First-principles data

Q: What does r²SCAN+rVV10 give for a (103)-oriented surface of Be2GeSe4 (I-4) (remark: may be polar)?
A: The surface energy is 0.71 J/m².

Task: estimate the r²SCAN result for UCo (I213).
Answer: shear modulus 71 GPa and Young's modulus 193 GPa

Task: estimate the r²SCAN result for a (10-11)-oriented surface of Pb3Sb4O9 (R3) (remark: may be polar).
Answer: surface energy 0.43 J/m²

Task: estimate the HSE result for calcite-type ScBO3 (R-3c).
Answer: calculated band gap 6.34 eV

Q: What does Boltzmann equation in PET-MAD, on a structure that the potential relaxed and DFT didn't give for Mg2ZnAs2 (I41/acd) (temperature: 300)?
A: The share of the lattice thermal conductivity that is tunnelling between modes at 300 K by the Boltzmann equation in a learned potential is 34.82 %, the share of the heat-carrying phonons' scattering that is by four-phonon collisions at 300 K by the Boltzmann equation in a learned potential is 10.6 %, the free path beyond which half of the heat is carried at 300 K by the Boltzmann equation in a learned potential is 34.9 nm, the lattice thermal conductivity along a at 300 K by the Boltzmann equation in a learned potential is 1.11 W/(m K), the lattice thermal conductivity along b at 300 K by the Boltzmann equation in a learned potential is 1.11 W/(m K) and the lattice thermal conductivity along c at 300 K by the Boltzmann equation in a learned potential is 0.71 W/(m K).

Q: What does r²SCAN+U, with HSE06's ε∞ give for 3R-cuprous ferrite?
A: The static dielectric constant is 13.7.

Q: What does r²SCAN with independent particles and HSE06's gap, where absorption reaches 1 per μm give for PtGaIrSiS2 (P21) (gap: HSE06, wavelength: 230, thickness: 500) (remark: by direct transitions alone, 0.08 eV above the indirect gap)?
A: The photon energy at which absorption reaches 1 per μm is 1.71 eV.

Task: estimate the DD-r²SCANH with spin-orbit coupling result for BaHg2Te3 (P-62m).
Answer: calculated band gap 1.44 eV

Task: estimate the HSE06, on the structure from r²SCAN, of the electrons alone, at long wavelengths result for δ-lithium aluminum oxide.
Answer: refractive index in HSE06 1.728 and birefringence in HSE06 0.008
In experiments on LiAlO2 (orthorhombic, Pna21), the refractive index is 1.604 (at 589 nm, least principal value).

Task: estimate the r²SCAN, quasi-harmonic to first order result for calcite-type titanium borate.
Answer: mean linear thermal expansion at 300 K by r2SCAN 5.6 10⁻⁶/K, mean linear thermal expansion from 300 to 1000 K by r2SCAN 7.1 10⁻⁶/K, mean Grüneisen parameter at 300 K by r2SCAN 1.11 and thermal pressure coefficient at 300 K by r2SCAN 3.05 MPa/K

Task: estimate the GGA-PBEsol result for the (211) surface of Ni2Al (Fm-3m) (no spin).
Answer: work function 4.22 eV

Task: estimate the r²SCAN result for LiAl3Si6 (Cmmm).
Answer: volume 17.6 Å³ per atom

Q: What does r²SCAN give for PdIn2GeS4 (P1)?
A: The formation energy is -0.57 eV per atom.

Q: What does GGA-PBEsol give for ScRh2In (Fm-3m)?
A: The resistivity at 300 K of a square wire 8 nm wide, with spin-orbit coupling is 59.5 μΩ cm.

Q: What does r²SCAN+rVV10 give for PtGeS (Pca21) (temperature: 300)?
A: The lattice thermal conductivity along c at 300 K by the Boltzmann equation in r2SCAN is 29.08 W/(m K).

Q: What does r²SCAN give for MgAl2SiAs4 (I-4) (temperature: 300)?
A: The lattice thermal conductivity in its best direction at 300 K by the Boltzmann equation in r2SCAN is 37.06 W/(m K), the mean lattice thermal conductivity with one isotope of each element at 300 K by the Boltzmann equation in r2SCAN is 35.72 W/(m K), the share of the heat-carrying phonons' scattering that is by four-phonon collisions at 300 K by the Boltzmann equation in r2SCAN is 10.8 %, the free path beyond which half of the heat is carried at 300 K by the Boltzmann equation in r2SCAN is 327.8 nm, the lattice thermal conductivity along a at 300 K by the Boltzmann equation in r2SCAN is 37.06 W/(m K) and the lattice thermal conductivity along b at 300 K by the Boltzmann equation in r2SCAN is 37.06 W/(m K).

Q: What does vdW-DF3-opt2 give for Ta2Pb2CS2 (R-3m)?
A: The formation energy is -0.67 eV per atom.

Q: What does Boltzmann equation in PET-OMat, on a structure that the potential relaxed and DFT didn't give for iron orthogermanate (Fd-3m) (temperature: 300, grain: 50)?
A: The mean lattice thermal conductivity in grains of 50 nm at 300 K by the Boltzmann equation in a learned potential is 7.12 W/(m K).

Task: estimate the r²SCAN result for FeCo2Si6 (I4/mmm).
Answer: density 4.99 g/cm³, energy above competing phases 71 meV/atom, cohesive energy 4.97 eV/atom and states at Fermi level 0.42 per eV per atom

Q: What does vdW-DF-cx give for PaTe5 (Cmcm)?
A: The magnetic moment is 0.00 μB per atom.

Q: What does r²SCAN give for CaNi4Sn2 (I4/mcm)?
A: The bulk modulus is 120 GPa.

Task: estimate the HSE result for NiPtO3 (R3c) (temperature: 300) (remark: without scattering by spins).
Answer: lattice thermal conductivity in its best direction at 300 K by the Boltzmann equation in HSE06 47.85 W/(m K), mean lattice thermal conductivity with one isotope of each element at 300 K by the Boltzmann equation in HSE06 45.19 W/(m K), lattice thermal conductivity along a at 300 K by the Boltzmann equation in HSE06 42.89 W/(m K), lattice thermal conductivity along b at 300 K by the Boltzmann equation in HSE06 42.89 W/(m K) and lattice thermal conductivity along c at 300 K by the Boltzmann equation in HSE06 47.85 W/(m K)

Q: What does r²SCAN+rVV10 give for ZnInNS (Pmn21) (temperature: 300, grain: 20)?
A: The lattice thermal conductivity along c at 300 K by the Boltzmann equation in r2SCAN is 24.51 W/(m K).

Task: estimate the r²SCAN result for ZrN (P63/mmc) (spin-orbit: if heavy).
Answer: phonon-limited resistivity at 300 K along the best direction 18.27 μΩ cm, ratio of the highest to the lowest resistivity by direction 2.56, phonon-limited resistivity at 77 K by Ziman's formula in r2SCAN, with any correction for spin-orbit coupling 2.08 μΩ cm, rise of the phonon-limited resistivity with temperature at 300 K in r2SCAN, with any correction for spin-orbit coupling 0.459 % per K, Drude lifetime of the electrons at 300 K in r2SCAN, with any correction for spin-orbit coupling 29.3 fs and plasma energy in r2SCAN, with any correction for spin-orbit coupling 2.33 eV

Q: What does r²SCAN give for ThCr2Si2-type TlCo2S2?
A: The shear modulus is 26 GPa and the Young's modulus is 67 GPa.

Q: What does HSE give for K2Pd3Te4 (P6222)?
A: The volume is 31.0 Å³ per atom.

Q: What does isotropic Eliashberg theory in r²SCAN give for Sc6AsSe5 (C2/m)?
A: The superconducting temperature by isotropic Eliashberg theory is 0.4 K.

Q: What does r²SCAN+D4 give for Lu2GeI2 (R-3m)?
A: The calculated band gap is 0.39 eV.

Task: estimate the r²SCAN result for Zr2GaN (P63/mmc).
Answer: density 6.86 g/cm³, energy above competing phases 69 meV/atom, cohesive energy 6.02 eV/atom and states at Fermi level 0.31 per eV per atom

Q: What does r²SCAN+rVV10 give for orthorhombic indium monosulfide (Pnnm)?
A: The volume is 23.8 Å³ per atom.
As measured, it has a volume of 23.29 Å³/atom (diffraction).

Q: What does r²SCAN give for Sc2AsSe (P63/mmc)?
A: The volume is 20.6 Å³ per atom.

Q: What does r²SCAN give for ScTiNbB6 (P-6m2)?
A: The phonon-limited resistivity at 300 K is 8.0 μΩ cm.